Compound & Symmetry & observed & Theory & Result \\
\hline
Ba5In4Te4S7 & Imm2 & band gap 2.13 eV (optical absorption edge) & DFT-HSE06 & computed minimum direct band gap 2.04 eV \\
corundum-type Ta2Mg4O9 & - & - & DFT-HSE06 & computed minimum direct band gap 5.97 eV \\
Ca3Sn2O7 & Cmc21 & - & DFT-HSE06 & computed minimum direct band gap 4.48 eV \\
Mn2Rb3Cl7 & I4/mmm, tetragonal & - & r2SCAN+U+rVV10 & computed minimum direct band gap 4.81 eV \\
LaTlI & R-3m, rhombohedral & - & HSE06+D3 & computed minimum direct band gap 1.35 eV; theoretical density 7.44 g/cm³; energy above the lowest-energy combination of other phases 33 meV/atom \\
CdAg2SiTe4 & I-42m, tetragonal & - & HSE06+D3 & computed minimum direct band gap 1.24 eV; computed band-gap energy (incl. SOC) 1.01 eV; theoretical density 6.01 g/cm³; energy above the lowest-energy combination of other phases 18 meV/atom \\
GaBe2CuTe4 & I-4, tetragonal & - & DFT-HSE06 & computed minimum direct band gap 1.82 eV; theoretical density 5.54 g/cm³; energy above the lowest-energy combination of other phases 14 meV/atom \\
InGa2AlO6 & Pna21 & - & DFT-r2SCAN & computed minimum direct band gap 3.09 eV \\
CuMg2GaTe4 & I-42m & - & DFT-HSE06 & computed minimum direct band gap 1.90 eV \\
ZnBa2Sb2 & Ibam, orthorhombic & - & DFT-HSE06 & computed minimum direct band gap 1.01 eV; computed band-gap energy (incl. SOC) 0.58 eV; theoretical density 5.37 g/cm³; energy above the lowest-energy combination of other phases -66 meV/atom \\
SrCaCl4 & I41/a & - & DFT-HSE06 & computed minimum direct band gap 6.55 eV \\
AlScMgO4 & P21/m, monoclinic & - & DFT-HSE06 & computed minimum direct band gap 6.14 eV \\